DFT results

Crystal	Symmetry	Case	Functional	Remark	Result	expt.
Li2SnSe3	Cc	-	DFT-HSE06	-	highest principal lattice thermal conductivity at 300 K from the Peierls–Boltzmann equation with the HSE06 hybrid functional 4.03 W/m-K	-
SrMg(CO3)2	R-3	temperature: 300	DFT-HSE06	-	highest principal lattice thermal conductivity at 300 K from the Peierls–Boltzmann equation with the HSE06 hybrid functional 3.21 W/m-K; average isotopically pure lattice thermal conductivity at 300 K (BTE, HSE06) 2.97 W/m-K; fraction of the scattering of heat-carrying phonons arising from four-phonon (4ph) processes in an HSE06 Boltzmann transport calculation at 300 K 24.8 %; thermal-conductivity-weighted median phonon mean free path at 300 K from HSE06 BTE calculations 11.8 nm; lattice thermal conductivity along the a axis at 300 K from the Boltzmann transport equation with HSE06 3.21 W/m-K; lattice contribution to the thermal conductivity along b at 300 K (Boltzmann transport, HSE06 hybrid functional) 3.21 W/m-K	-
Zr3Ni3Sb4	I-43d	-	DFT-HSE06	-	highest principal lattice thermal conductivity at 300 K from the Peierls–Boltzmann equation with the HSE06 hybrid functional 4.46 W/m-K	-
ZnPtO3	R-3	-	DFT-HSE06	-	highest principal lattice thermal conductivity at 300 K from the Peierls–Boltzmann equation with the HSE06 hybrid functional 15.48 W/m-K	-
Sc3AlO6	Cmc21	temperature: 300	DFT-HSE06	-	highest principal lattice thermal conductivity at 300 K from the Peierls–Boltzmann equation with the HSE06 hybrid functional 4.82 W/m-K; average isotopically pure lattice thermal conductivity at 300 K (BTE, HSE06) 3.64 W/m-K; fraction of the scattering of heat-carrying phonons arising from four-phonon (4ph) processes in an HSE06 Boltzmann transport calculation at 300 K 8.8 %; thermal-conductivity-weighted median phonon mean free path at 300 K from HSE06 BTE calculations 11.3 nm; lattice thermal conductivity along the a axis at 300 K from the Boltzmann transport equation with HSE06 3.77 W/m-K; lattice contribution to the thermal conductivity along b at 300 K (Boltzmann transport, HSE06 hybrid functional) 2.34 W/m-K	-
rhombohedral diantimony tritelluride	-	temperature: 300	HSE06+D3	-	highest principal lattice thermal conductivity at 300 K from the Peierls–Boltzmann equation with the HSE06 hybrid functional 2.38 W/m-K; average isotopically pure lattice thermal conductivity at 300 K (BTE, HSE06) 2.04 W/m-K; fraction of the scattering of heat-carrying phonons arising from four-phonon (4ph) processes in an HSE06 Boltzmann transport calculation at 300 K 8.2 %; thermal-conductivity-weighted median phonon mean free path at 300 K from HSE06 BTE calculations 11.2 nm; lattice thermal conductivity along the a axis at 300 K from the Boltzmann transport equation with HSE06 2.38 W/m-K; lattice contribution to the thermal conductivity along b at 300 K (Boltzmann transport, HSE06 hybrid functional) 2.38 W/m-K	thermal conductivity 4 W/(m K) (in the basal plane, bulk, approximate)
NdVO4	I41/amd	temperature: 300	DFT-HSE06	-	highest principal lattice thermal conductivity at 300 K from the Peierls–Boltzmann equation with the HSE06 hybrid functional 10.13 W/m-K; average isotopically pure lattice thermal conductivity at 300 K (BTE, HSE06) 8.64 W/m-K; fraction of the scattering of heat-carrying phonons arising from four-phonon (4ph) processes in an HSE06 Boltzmann transport calculation at 300 K 6.0 %; thermal-conductivity-weighted median phonon mean free path at 300 K from HSE06 BTE calculations 43.0 nm; lattice thermal conductivity along the a axis at 300 K from the Boltzmann transport equation with HSE06 7.80 W/m-K; lattice contribution to the thermal conductivity along b at 300 K (Boltzmann transport, HSE06 hybrid functional) 7.80 W/m-K	-
monoclinic yttrium sesquioxide	-	-	DFT-HSE06	-	highest principal lattice thermal conductivity at 300 K from the Peierls–Boltzmann equation with the HSE06 hybrid functional 5.29 W/m-K	-
Ca2Sn3O8	P63mc	-	DFT-HSE06	-	highest principal lattice thermal conductivity at 300 K from the Peierls–Boltzmann equation with the HSE06 hybrid functional 8.77 W/m-K	-
β-MoSi2	P6222	-	DFT-HSE06	-	highest principal lattice thermal conductivity at 300 K from the Peierls–Boltzmann equation with the HSE06 hybrid functional 25.43 W/m-K	-
Ga4GeSb2Te	I-42m	temperature: 300, grain: 1	DFT-HSE06	-	highest principal lattice thermal conductivity at 300 K from the Peierls–Boltzmann equation with the HSE06 hybrid functional 13.46 W/m-K; average isotopically pure lattice thermal conductivity at 300 K (BTE, HSE06) 13.26 W/m-K; fraction of the scattering of heat-carrying phonons arising from four-phonon (4ph) processes in an HSE06 Boltzmann transport calculation at 300 K 10.6 %; thermal-conductivity-weighted median phonon mean free path at 300 K from HSE06 BTE calculations 125.9 nm; lattice thermal conductivity along the a axis at 300 K from the Boltzmann transport equation with HSE06 13.46 W/m-K; lattice contribution to the thermal conductivity along b at 300 K (Boltzmann transport, HSE06 hybrid functional) 13.46 W/m-K	-
Sn2Te3	Pnma	temperature: 300	HSE06+D3	without scattering by electrons	highest principal lattice thermal conductivity at 300 K from the Peierls–Boltzmann equation with the HSE06 hybrid functional 1.64 W/m-K; average isotopically pure lattice thermal conductivity at 300 K (BTE, HSE06) 0.83 W/m-K; lattice thermal conductivity along the a axis at 300 K from the Boltzmann transport equation with HSE06 0.47 W/m-K; lattice contribution to the thermal conductivity along b at 300 K (Boltzmann transport, HSE06 hybrid functional) 1.64 W/m-K; lattice thermal conductivity along the c axis at 300 K (BTE, HSE06) 0.37 W/m-K	-
lanthanum(III) phosphate	P21/c	temperature: 300	DFT-HSE06	-	highest principal lattice thermal conductivity at 300 K from the Peierls–Boltzmann equation with the HSE06 hybrid functional 3.66 W/m-K; average isotopically pure lattice thermal conductivity at 300 K (BTE, HSE06) 2.95 W/m-K; fraction of the scattering of heat-carrying phonons arising from four-phonon (4ph) processes in an HSE06 Boltzmann transport calculation at 300 K 7.9 %; thermal-conductivity-weighted median phonon mean free path at 300 K from HSE06 BTE calculations 14.8 nm; lattice thermal conductivity along the a axis at 300 K from the Boltzmann transport equation with HSE06 3.59 W/m-K; lattice contribution to the thermal conductivity along b at 300 K (Boltzmann transport, HSE06 hybrid functional) 2.71 W/m-K	thermal conductivity 3.61 W/(m K) (polycrystal, 298 K, from thermal diffusivity)
Hg2ZnTe3	Cc	-	DFT-HSE06	-	highest principal lattice thermal conductivity at 300 K from the Peierls–Boltzmann equation with the HSE06 hybrid functional 1.35 W/m-K	-
MgCdTeSe	R3m	temperature: 300	DFT-HSE06	-	highest principal lattice thermal conductivity at 300 K from the Peierls–Boltzmann equation with the HSE06 hybrid functional 8.44 W/m-K; average isotopically pure lattice thermal conductivity at 300 K (BTE, HSE06) 8.13 W/m-K; fraction of the scattering of heat-carrying phonons arising from four-phonon (4ph) processes in an HSE06 Boltzmann transport calculation at 300 K 20.4 %; thermal-conductivity-weighted median phonon mean free path at 300 K from HSE06 BTE calculations 83.2 nm; lattice thermal conductivity along the a axis at 300 K from the Boltzmann transport equation with HSE06 8.44 W/m-K; lattice contribution to the thermal conductivity along b at 300 K (Boltzmann transport, HSE06 hybrid functional) 8.44 W/m-K	-
CaV2(PO4)2F2	C2	temperature: 300	DFT-HSE06	without scattering by spins	highest principal lattice thermal conductivity at 300 K from the Peierls–Boltzmann equation with the HSE06 hybrid functional 1.60 W/m-K; average isotopically pure lattice thermal conductivity at 300 K (BTE, HSE06) 1.50 W/m-K; lattice thermal conductivity along the a axis at 300 K from the Boltzmann transport equation with HSE06 1.49 W/m-K; lattice contribution to the thermal conductivity along b at 300 K (Boltzmann transport, HSE06 hybrid functional) 1.52 W/m-K; lattice thermal conductivity along the c axis at 300 K (BTE, HSE06) 1.39 W/m-K	-
AgGa5S8	P-42m	-	DFT-HSE06	-	highest principal lattice thermal conductivity at 300 K from the Peierls–Boltzmann equation with the HSE06 hybrid functional 5.38 W/m-K	-
Mg2AlAsN4	Pmn21	temperature: 300	DFT-HSE06	-	highest principal lattice thermal conductivity at 300 K from the Peierls–Boltzmann equation with the HSE06 hybrid functional 77.71 W/m-K; average isotopically pure lattice thermal conductivity at 300 K (BTE, HSE06) 69.30 W/m-K; fraction of the scattering of heat-carrying phonons arising from four-phonon (4ph) processes in an HSE06 Boltzmann transport calculation at 300 K 1.9 %; thermal-conductivity-weighted median phonon mean free path at 300 K from HSE06 BTE calculations 220.7 nm; lattice thermal conductivity along the a axis at 300 K from the Boltzmann transport equation with HSE06 77.71 W/m-K; lattice contribution to the thermal conductivity along b at 300 K (Boltzmann transport, HSE06 hybrid functional) 50.56 W/m-K	-
Cu2CdSiSeS3	Cm	temperature: 300	DFT-HSE06	-	highest principal lattice thermal conductivity at 300 K from the Peierls–Boltzmann equation with the HSE06 hybrid functional 4.51 W/m-K; average isotopically pure lattice thermal conductivity at 300 K (BTE, HSE06) 3.98 W/m-K; fraction of the scattering of heat-carrying phonons arising from four-phonon (4ph) processes in an HSE06 Boltzmann transport calculation at 300 K 14.3 %; thermal-conductivity-weighted median phonon mean free path at 300 K from HSE06 BTE calculations 126.1 nm; lattice thermal conductivity along the a axis at 300 K from the Boltzmann transport equation with HSE06 4.51 W/m-K; lattice contribution to the thermal conductivity along b at 300 K (Boltzmann transport, HSE06 hybrid functional) 4.19 W/m-K	-
ZnAlON	Pca21	temperature: 300	DFT-HSE06	-	highest principal lattice thermal conductivity at 300 K from the Peierls–Boltzmann equation with the HSE06 hybrid functional 32.36 W/m-K; average isotopically pure lattice thermal conductivity at 300 K (BTE, HSE06) 29.82 W/m-K; fraction of the scattering of heat-carrying phonons arising from four-phonon (4ph) processes in an HSE06 Boltzmann transport calculation at 300 K 4.4 %; thermal-conductivity-weighted median phonon mean free path at 300 K from HSE06 BTE calculations 312.3 nm; lattice thermal conductivity along the a axis at 300 K from the Boltzmann transport equation with HSE06 28.92 W/m-K; lattice contribution to the thermal conductivity along b at 300 K (Boltzmann transport, HSE06 hybrid functional) 24.72 W/m-K	-
Cd4TeSeS2	I-42m	-	DFT-HSE06	-	highest principal lattice thermal conductivity at 300 K from the Peierls–Boltzmann equation with the HSE06 hybrid functional 6.66 W/m-K; HSE06 isotope effect P = κ_pure/κ_nat − 1 on the lattice thermal conductivity at 300 K 1.53 %	-
Cu2ZnGeTe2S2	C2	-	DFT-HSE06	-	highest principal lattice thermal conductivity at 300 K from the Peierls–Boltzmann equation with the HSE06 hybrid functional 5.54 W/m-K	-
InNbO4	P2/c	temperature: 300	DFT-HSE06	-	highest principal lattice thermal conductivity at 300 K from the Peierls–Boltzmann equation with the HSE06 hybrid functional 11.72 W/m-K; average isotopically pure lattice thermal conductivity at 300 K (BTE, HSE06) 9.19 W/m-K; fraction of the scattering of heat-carrying phonons arising from four-phonon (4ph) processes in an HSE06 Boltzmann transport calculation at 300 K 4.3 %; thermal-conductivity-weighted median phonon mean free path at 300 K from HSE06 BTE calculations 35.2 nm; lattice thermal conductivity along the a axis at 300 K from the Boltzmann transport equation with HSE06 9.52 W/m-K; lattice contribution to the thermal conductivity along b at 300 K (Boltzmann transport, HSE06 hybrid functional) 6.38 W/m-K	-
SrPdTeO6	P312	-	DFT-HSE06	-	highest principal lattice thermal conductivity at 300 K from the Peierls–Boltzmann equation with the HSE06 hybrid functional 14.45 W/m-K	-
BaCu2O2	I41/amd	temperature: 300	DFT-HSE06	-	highest principal lattice thermal conductivity at 300 K from the Peierls–Boltzmann equation with the HSE06 hybrid functional 2.79 W/m-K; average isotopically pure lattice thermal conductivity at 300 K (BTE, HSE06) 2.49 W/m-K; fraction of the scattering of heat-carrying phonons arising from four-phonon (4ph) processes in an HSE06 Boltzmann transport calculation at 300 K 18.6 %; thermal-conductivity-weighted median phonon mean free path at 300 K from HSE06 BTE calculations 9.0 nm; lattice thermal conductivity along the a axis at 300 K from the Boltzmann transport equation with HSE06 2.79 W/m-K; lattice contribution to the thermal conductivity along b at 300 K (Boltzmann transport, HSE06 hybrid functional) 2.79 W/m-K	-
SrSn2O5	Pbam	-	DFT-HSE06	-	highest principal lattice thermal conductivity at 300 K from the Peierls–Boltzmann equation with the HSE06 hybrid functional 6.66 W/m-K	-
chalcopyrite magnesium germanium diphosphide	-	temperature: 300	DFT-HSE06	-	highest principal lattice thermal conductivity at 300 K from the Peierls–Boltzmann equation with the HSE06 hybrid functional 26.36 W/m-K; average isotopically pure lattice thermal conductivity at 300 K (BTE, HSE06) 25.58 W/m-K; fraction of the scattering of heat-carrying phonons arising from four-phonon (4ph) processes in an HSE06 Boltzmann transport calculation at 300 K 6.5 %; thermal-conductivity-weighted median phonon mean free path at 300 K from HSE06 BTE calculations 203.6 nm; lattice thermal conductivity along the a axis at 300 K from the Boltzmann transport equation with HSE06 23.17 W/m-K; lattice contribution to the thermal conductivity along b at 300 K (Boltzmann transport, HSE06 hybrid functional) 23.17 W/m-K	-
Cu2CdSnTe2S2	Fmm2	-	DFT-HSE06	-	highest principal lattice thermal conductivity at 300 K from the Peierls–Boltzmann equation with the HSE06 hybrid functional 3.71 W/m-K	-
BeHgSi2As4	I-4	temperature: 300	DFT-HSE06	-	highest principal lattice thermal conductivity at 300 K from the Peierls–Boltzmann equation with the HSE06 hybrid functional 11.43 W/m-K; average isotopically pure lattice thermal conductivity at 300 K (BTE, HSE06) 10.78 W/m-K; fraction of the scattering of heat-carrying phonons arising from four-phonon (4ph) processes in an HSE06 Boltzmann transport calculation at 300 K 12.8 %; thermal-conductivity-weighted median phonon mean free path at 300 K from HSE06 BTE calculations 260.9 nm; lattice thermal conductivity along the a axis at 300 K from the Boltzmann transport equation with HSE06 11.43 W/m-K; lattice contribution to the thermal conductivity along b at 300 K (Boltzmann transport, HSE06 hybrid functional) 11.43 W/m-K	-
gamma-lithium metaborate	-	-	DFT-HSE06	-	highest principal lattice thermal conductivity at 300 K from the Peierls–Boltzmann equation with the HSE06 hybrid functional 38.23 W/m-K	-
Zn2SiS4	I-42m	-	DFT-HSE06	-	highest principal lattice thermal conductivity at 300 K from the Peierls–Boltzmann equation with the HSE06 hybrid functional 16.43 W/m-K	-
Mg2ZnTe3	Cc	temperature: 300	DFT-HSE06	-	highest principal lattice thermal conductivity at 300 K from the Peierls–Boltzmann equation with the HSE06 hybrid functional 11.42 W/m-K; average isotopically pure lattice thermal conductivity at 300 K (BTE, HSE06) 10.99 W/m-K; fraction of the scattering of heat-carrying phonons arising from four-phonon (4ph) processes in an HSE06 Boltzmann transport calculation at 300 K 16.5 %; thermal-conductivity-weighted median phonon mean free path at 300 K from HSE06 BTE calculations 268.4 nm; lattice thermal conductivity along the a axis at 300 K from the Boltzmann transport equation with HSE06 11.06 W/m-K; lattice contribution to the thermal conductivity along b at 300 K (Boltzmann transport, HSE06 hybrid functional) 10.16 W/m-K	-